r2SCAN gives a random solid solution of Cu<sub>3</sub>Sb<sub>0.25</sub>Fe<sub>0.75</sub>S<sub>4</sub> (I-42m) a volume of 18.0 A^3/atom.
r²SCAN+rVV10 gives a random solid solution of AgIn(Te<sub>0.75</sub>S<sub>0.25</sub>)<sub>2</sub> (I-42d) a volume of 30.8 A^3/atom.
r2SCAN gives a random solid solution of CaAg<sub>0.5</sub>Pt<sub>0.5</sub>Sb (Pnma) a volume of 23.6 A^3/atom.
r²SCAN+rVV10 predicts that a random solid solution of Ge<sub>0.938</sub>Ag<sub>0.062</sub>S (Pnma) has a volume of 20.9 A^3/atom.
r2SCAN predicts that a random solid solution of (Ga<sub>0.9375</sub>Y<sub>0.0625</sub>)<sub>2</sub>O<sub>3</sub> (C2/m) has a volume of 10.8 A^3/atom.
r2SCAN predicts that GaF<sub>3</sub> (R-3c) has a volume of 11.5 A^3/atom. Experimentally, GaF3 (R-3c) has a volume of 11.77 Å³/atom (293 K, diffraction).
r²SCAN+rVV10 gives a random alloy of In0.756Al0.244As (F-43m) a volume of 26.7 A^3/atom.
r²SCAN+rVV10 gives a random alloy of Pd0.75Ni0.25Te2 (P-3m1) a volume of 24.1 A^3/atom.
r²SCAN+rVV10 predicts that a random alloy of As2S1.875Se1.125 (P21/c) has a volume of 24.6 A^3/atom.
r²SCAN+rVV10 gives SrSnF4 (P4/nmm) a volume of 15.3 A^3/atom.
r2SCAN predicts that CuAlTeSe (I2<sub>1</sub>2<sub>1</sub>2<sub>1</sub>) has a volume of 24.4 A^3/atom.
r²SCAN+rVV10 predicts that Y<sub>2</sub>SiAt<sub>2</sub> (R-3m) has a volume of 33.7 A^3/atom.
r2SCAN gives a random solid solution of Zr<sub>0.875</sub>Cr<sub>0.125</sub>O<sub>2</sub> (P2<sub>1</sub>/c) a volume of 11.5 A^3/atom.
r2SCAN predicts that a random solid solution of Y<sub>0.733</sub>Ca<sub>0.267</sub>Ge (Cmcm) has a volume of 23.1 A^3/atom.
r²SCAN+rVV10 predicts that ordered Cd<sub>0.5</sub>Zn<sub>0.5</sub>Se (Pmn2<sub>1</sub>) has a volume of 25.2 A^3/atom.
r²SCAN+rVV10 gives a random solid solution of AgIn<sub>0.125</sub>Ga<sub>0.875</sub>Se<sub>2</sub> (I-42d) a volume of 24.8 A^3/atom.